At the SevenNet-l3i5 (machine-learned potential) level, B1 sodium fluoride shows a volume per atom of 13.0 Å³/atom. As measured, it has a volume of 12.44 Å³/atom (303 K, diffraction).
According to DFT-PBE, B_N (site 3 of 4) in Ti₃Hf₂CN₄ (No. 160) (with 25% boron) has a lattice parameter a of 3.128 Å, a unit-cell parameter c of 39.05 Å, an average distance from the impurity site to the 6 nearest atoms of 2.363 Å and a relative variation of the volume per atom of 3.877 %.
At the HSE06@PBE level, ordered AlSe₀.₅S₀.₅ (No. 160) shows a theoretical energy band gap of 2.02 eV.
According to MACE-MPA-0+D3(BJ) (machine-learned potential), neutral Se_W in ordered Mo₀.₅W₀.₅Se₂ (No. 164) (36-atom supercell, elemental reference states) has a defect formation enthalpy ΔHf of 3.93 eV.
At the DFT-PBE level, the (001) facet of PdWSi (No. 62) (film 7.5 angstroms in thickness) shows a surface energy σ of 1.72 J m⁻².
According to DFT-PBEsol, Nb₄CaSrBa₂O₁₂ (No. 139) has a formation energy of -2.93 eV atom⁻¹.
At the SevenNet-l3i5 (machine-learned potential) level, the (001) facet of MoW₂Si₆ (No. 21) (film 13.3 angstroms in thickness) shows a surface energy σ of 1.36 J m⁻².
According to DFT-r2SCAN, Al_Ge in Sc₂Ge₂Te₅ (No. 164) (1/8 substitution) (remark: doubtful: the moment doesn't fit the electron count, so bands are partly filled on this k-mesh) has a M_tot per cell of 0.553 μ_B and a largest local magnetic moment (spin contribution) of 0.123 μ_B.
According to MEAM (force field), Cu₂Co (No. 164) has a K0 of 174 GPa.
According to PBE+D3(BJ), zirconium(IV) telluride (ZrTe₂) (No. 164) has a theoretical energy band gap of 0.00 eV.
According to PET-OMat-S (machine-learned potential), SnAlSrH (No. 156) has a formation energy of -0.45 eV atom⁻¹.
According to DFT-PBEsol, Sn₃SSeTe (No. 156) has a formation energy of -0.39 eV atom⁻¹.
According to DFT-PBEsol, Bi_Se (site 1 of 2) in a sheet of Ga₃Te₂Se (with 16.7% bismuth) (remark: doubtful) has a vacuum work function of 4.87 eV.
According to PBE+D4, the (010) facet of ZnHg₂CdS₄ (No. 8) (film 4.1 angstroms in thickness) has an electron affinity (EA) of 4.15 eV.
At the DFT-PBEsol level, TlMo₃Te₃ (No. 176) shows a formation energy of -0.25 eV atom⁻¹.
According to DFT-HSE06, ordered Ge₀.₅Si₀.₅O₂ (No. 5) has a theoretical energy band gap of 5.67 eV.
At the PBE0 level, neutral V_Hg (site 1 of 2) in ZnHg₂Mg₂Te₅ (No. 8) (30 atoms/cell) shows a theoretical energy gap between occupied and unoccupied states of 0.000 eV.
According to DFT-PBE, CuNaBaO₂ (No. 15) has a crystal density of 4.695 g cm⁻³, a mean NN distance of 2.073 Å, a unit-cell parameter b of 7.931 Å, a unit-cell parameter c of 6.681 Å and a mean nearest-neighbour (NN) distance of sodium for a coordination number of 2 of 2.288 Å.
According to PBE+D3(BJ), a two-dimensional crystal of W₂NbS₅Se (No. 8) (1L nanosheet) (remark: doubtful) has a vacuum work function of 5.57 eV.
According to SevenNet-l3i5+D3(BJ) (machine-learned potential), Bi4SeS5 (Pm) has a volume per atom of 25.6 Å³/atom.
According to DFT-PBE, the (110) facet of PdPtFe₂ (No. 47) (film 4.4 angstroms in thickness) has a surface energy σ of 1.64 J m⁻².
According to DFT-PBEsol, Ga substituting for In in Ni4Al3In (Im-3m) (1 in 4) has a DOS within ~0.4 eV of EF of 0.456 states/eV per atom.
At the PBE+rVV10L level, the (001) facet of rock-salt hafnium mononitride (No. 225) (film 11.3 angstroms in thickness) (remark: doubtful: it includes the strain energy of another functional's geometry) shows a surface energy σ of 1.82 J m⁻².
At the HSE06@PBE level, the (101̄0) facet of dicalcium nitride hydride (Ca₂NH) (No. 164) (film 9.0 angstroms in thickness) shows a theoretical energy band gap of 2.18 eV.